Computed values

TlGa2AlAs4 in #121 by HSE06 => mean electron effective mass 0.05 m_e
RbNa2CuO2 in I4/mmm by HSE06 => computed band gap 3.33 eV
antiperovskite Co3ZnC by MACE-MPA-0 (machine-learned potential) (remark: without LO-TO splitting) => highest zone-center phonon frequency 549 cm-1
LiTiRhPb in F-43m by GGA-PBEsol (remark: doubtful) => hole mass (harmonic mean over directions) 0.960 m_e
AlNb4 in C2/m by r²SCAN => volume 17.6 Å³/atom
In3Al2P4Sb in R3m, +3% biaxial strain in the (0001) plane by GGA-PBEsol => volume 26.0 Å³/atom
CdBe3Se3Te in #160 by GGA-PBEsol => formation energy -0.55 eV/atom
Ba3GaO in Pm-3m by HSE06 => formation energy -1.17 eV/atom
B27 titanium monosilicide, (100)-plane biaxial strain: +1.6% by r²SCAN => lattice constant a 6.421 Å, lattice constant b 3.693 Å, lattice constant c 5.067 Å, density 4.199 g/cm³, mean distance to the nearest neighbour 2.501 Å, shortest distance from Si to its first shell of neighbours 2.416 Å; vs observed: TiSi (Pnma): a = 6.55, b = 3.64, c = 4.99 Å (published cell of synthetic TiSi, on the paper's own axes); unstrained TiSi (FeB type, Pnma): density 4.34 g/cm³
Ba2IrNiO6 in Fm-3m by LDA => density of states within about 0.2 eV of the Fermi level 1.327 states/eV per atom, largest spin moment on one atom 0.000 μB, spin polarisation near the Fermi level 27.51 %
Rb5CuO2Te in #123 by HSE06 => density 3.622 g/cm³, mean distance to the nearest neighbour 2.603 Å, lattice constant a 5.670 Å, lattice constant c 9.275 Å, mean distance from the Cu site to its 2 nearest neighbours 1.794 Å
NbPt2Ag in #123 by HSE06 => computed band gap 0.00 eV
CsCl-type barium monotelluride, pressure: 6 GPa by r²SCAN => lattice constant a 4.059 Å, density 6.576 g/cm³, mean distance to the nearest neighbour 3.516 Å, shortest distance from Te to its first shell of neighbours 3.516 Å, longest distance from Te to its first shell of neighbours 3.516 Å, change in volume -12.34 %; vs observed: BaTe (Fm-3m) at ambient pressure: density 5.13 g/cm³ (298 K)
LiTlC in #216 by PET-OMat-S+D3(BJ) (machine-learned potential) => lowest optical phonon at the zone centre (negative if imaginary) 327.6 cm⁻¹
LaRhPoO6 in #149 by PET-MAD-S 1.6 (machine-learned potential) => volume 14.5 Å³/atom
ZnSiSe3 in #148 by SevenNet-l3i5 (machine-learned potential) (remark: without LO-TO splitting) => highest zone-center phonon frequency 333 cm-1